Simulation summary

DFT (r2SCAN) gives CeNiC2 (Amm2) a mean atomic volume of 13.2 Å3/atom.
DFT (r2SCAN) gives Ta2Au (Cmme) a mean atomic volume of 17.8 Å3/atom.
DFT (r2SCAN) predicts that AlTaO4 (aluminum tantalum oxide) (I41md) has a mean atomic volume of 10.3 Å3/atom. Experiment gives AlTaO4 (C2/m) a volume of 11.73 Å³/atom (diffraction).
DFT (r2SCAN) predicts that ThRu3C (thorium ruthenium carbide) (Pm-3m) has a mean atomic volume of 14.9 Å3/atom.
DFT (LDA) gives Hf12Ti9Mo4Sn15 (P-31m) a mean atomic volume of 18.9 Å3/atom.
DFT (r2SCAN) gives the Ca-Pd-Pt compound Ca2PdPt (Fm-3m) a mean atomic volume of 21.0 Å3/atom.
DFT-PBE predicts that the La-Ir-Ga compound LaIr2Ga2 (P4/nmm) has a mean atomic volume of 19.3 Å3/atom.
r2SCAN+rVV10 predicts that PbThTe3 (lead thorium telluride) (Pnma) has a mean atomic volume of 33.6 Å3/atom.
DFT-PBEsol gives antifluorite Na2O a mean atomic volume of 14.0 Å3/atom. Experimentally, it has a volume of 14.25 Å³/atom (diffraction).
r2SCAN+rVV10 gives PdGeP (Pbca) a mean atomic volume of 16.5 Å3/atom.
DFT (r2SCAN) gives SiSb (P63/mmc) a mean atomic volume of 29.9 Å3/atom.
DFT-PBEsol gives NaGdS2 (R-3m) a mean atomic volume of 22.6 Å3/atom. Measurements on it find a volume of 23.16 Å³/atom (293 K, diffraction).
DFT (r2SCAN) predicts that NaBa2VO5 (Cc) has a mean atomic volume of 16.7 Å3/atom.
r2SCAN+rVV10 gives KLuCdTe3 (potassium lutetium cadmium telluride) (Cmcm) a mean atomic volume of 33.0 Å3/atom.
DFT (r2SCAN) gives SiO(SO4) (C2/c) a mean atomic volume of 10.1 Å3/atom.
DFT (r2SCAN) gives W4TcP5 (tungsten technetium phosphide) (C2) a mean atomic volume of 14.3 Å3/atom.
DFT (r2SCAN) gives the Tb-Ni-Pb compound TbNi4Pb (F-43m) a mean atomic volume of 14.7 Å3/atom.
DFT (r2SCAN) gives the Zr-Cd compound ZrCd2 (I4/mmm) a mean atomic volume of 21.1 Å3/atom.
DFT (r2SCAN) predicts that Ca2Rh2Al (Immm) has a mean atomic volume of 20.4 Å3/atom.
DFT (r2SCAN) predicts that Ca3Mg4Si4 (calcium magnesium silicide) (Immm) has a mean atomic volume of 21.9 Å3/atom.
r2SCAN+rVV10 gives YRhZn (Pnma) a mean atomic volume of 18.4 Å3/atom.
r2SCAN+rVV10 gives MnBrCl (C2/m) a mean atomic volume of 24.6 Å3/atom.
DFT (r2SCAN) gives Rh2S3 (rhodium sulfide) (R-3c) a mean atomic volume of 16.3 Å3/atom. Experiment gives Rh2S3 (Pbcn) a volume of 15.54 Å³/atom (diffraction).
DFT-PBE gives CaSn3 (Pm-3m) a mean atomic volume of 27.2 Å3/atom. Experimentally, CaSn3 (Pm-3m) has a volume of 26.49 Å³/atom (diffraction).